First-principles data

Task: estimate the PBE result for YMgBiSb (#129).
Answer: density ρ 6.785 g/cm³, average nearest-neighbor distance 3.107 Å, a-axis length 4.479 Å, lattice constant c 10.83 Å and average distance from the Y site to its 12 nearest neighbors 3.455 Å

Q: What does LDA give for Ru (#225)?
A: The atomic volume is 13 A^3/atom.
In the lab, Ru (P63/mmc) shows a volume of 13.55 Å³/atom (diffraction).

Task: estimate the PBE result for GeHfO4 (#164) (at p = 2 GPa) (remark: doubtful).
Answer: a-axis length 5.853 Å and average nearest-neighbor distance 1.821 Å

Task: estimate the r2SCAN result for LuAlHfO5 (Amm2) (at 4 GPa).
Answer: calculated lowest direct band-gap energy E_dir 4.120 eV

Q: What does r2SCAN give for TaNb4CN4 (#38)?
A: The atomic volume is 11 A^3/atom.

Q: What does PBEsol give for fluorite ZrO2?
A: The aggregate shear-wave velocity V_S is 4.197 km s⁻¹ and the θ_D^el is 631.7 K.
Experiment gives ZrO2 (phase not stated) a transverse speed of sound of 3660 m/s (ceramic, sample density 5.70 g/cm3).

Q: What does PBEsol give for ordered In0.5Ga0.5Sb (#8)?
A: The atomic volume is 31 A^3/atom.

Q: What does PBEsol give for Hf2ZrTiO8 (#111) (under biaxial strain of +1.5% in the (001) plane, other dimensions fixed) (remark: without LO-TO splitting)?
A: The highest Γ-point phonon frequency is 711 cm^-1.